hexagonal MoNi$_{7}$ in P-6m2, #187 (-1% biaxial strain in the (0001) plane) was studied in PET-OMat-S (machine-learned potential), where its volume equals 11.2 Å³ per atom.
Al2SSe2 in I41md (-3.6% uniaxial strain along [110]) was studied in HSE06, where its volume equals 27.2 Å³ per atom.
monoclinic C$_{7}$H$_{6}$P$_{2}$ in P2$_{1}$, #4 was studied in rVV10, where its volume equals 11.6 Å³ per atom.
Within rev-vdW-DF2, monoclinic As$_{2}$Sb$_{2}$S$_{3}$Te$_{3}$ in P2/m, #10 is found to have a volume of 26.1 Å³ per atom.
Within r²SCAN+D3(BJ), trigonal Ga$_{3}$AlSe$_{2}$S$_{2}$ in P3m1, #156 is found to have a volume of 22.9 Å³ per atom.
BaTiSe3 in P63/mmc was studied in rMS-RPBEl, where its volume equals 27.1 Å³ per atom.
Within PBEsol+U, orthorhombic Ti$_{4}$C$_{3}$O in Cmmm, #65 is found to have a volume of 10.0 Å³ per atom.
tetragonal Ru$_{3}$CoNiAl$_{5}$ in P4mm, #99 (at 12 GPa) was studied in r²SCAN+rVV10, where its volume equals 11.9 Å³ per atom.
Within LDA, TiTaFeCo in F-43m is found to have a volume of 12.9 Å³ per atom.
PbCd4S3Se2 in Imm2 was studied in PBEsol, where its volume equals 27.8 Å³ per atom.
Within PBE0, rhombohedral LiBi$_{2}$NbO$_{6}$ in R3, #146 is found to have a volume of 13.5 Å³ per atom.
monoclinic GeSe$_{3}$ in P2$_{1}$/m, #11 (+1.6% biaxial strain in the (001) plane) was studied in rev-vdW-DF2, where its volume equals 25.2 Å³ per atom.
tetragonal Ti$_{4}$CuAl in P4/mmm, #123 (-1.5% biaxial strain in the (110) plane) was studied in r2SCAN, where its volume equals 15.7 Å³ per atom.
Within PBEsol, hexagonal TaWIr$_{6}$ in P-6m2, #187 is found to have a volume of 14.5 Å³ per atom.
orthorhombic Ag$_{5}$Pd$_{5}$Sn$_{2}$ in Pmmm, #47 (Pmmm order with 33% unlike pairs) was studied in r2SCAN, where its volume equals 17.0 Å³ per atom.
Within HSE06, cubic YRu in Pm-3m, #221 is found to have a volume of 19.4 Å³ per atom.
In experiments on C8H32B6CrO2 (P21/c) at ambient pressure, the volume is 8.84 Å³/atom (193 K, diffraction). Within r²SCAN+rVV10, monoclinic C$_{8}$H$_{32}$B$_{6}$CrO$_{2}$ in P2$_{1}$/c, #14 (at 6 GPa) (remark: not the ground state; doubtful: the run may have ended in a false, metastable or unconverged electronic or spin state) is found to have a volume of 6.4 Å³ per atom.
Within PET-OMat-S (machine-learned potential), tetragonal NaAg$_{2}$GeSi in I4mm, #107 is found to have a volume of 20.5 Å³ per atom.
CuAgGe4N6 in Amm2 was studied in r²SCAN+rVV10, where its volume equals 12.4 Å³ per atom.
Measurements on unstrained BeSiN2 (Pna21) find a volume of 8.36 Å³/atom (diffraction). orthorhombic BeSiN2 in Pna21 (-1.5% biaxial strain in the (001) plane) was studied in PBEsol, where its volume equals 8.1 Å³ per atom.
Within HSE06, rhombohedral GdCuAl$_{4}$Ge$_{2}$ in R-3m, #166 is found to have a volume of 19.0 Å³ per atom.
Experiment gives unstrained BaSi2 (P-3m1) a volume of 25.20 Å³/atom (diffraction). Within PBEsol, BaSi2 in P4332 (+1.5% biaxial strain in the (001) plane) is found to have a volume of 25.1 Å³ per atom.
orthorhombic KTl$_{3}$I$_{4}$ in Cmmm, #65 was studied in SevenNet-0 (machine-learned potential), where its volume equals 45.7 Å³ per atom.
Within PET-OMat-S (machine-learned potential), monoclinic Pb$_{5}$CdSe$_{6}$ in C2/m, #12 is found to have a volume of 29.0 Å³ per atom.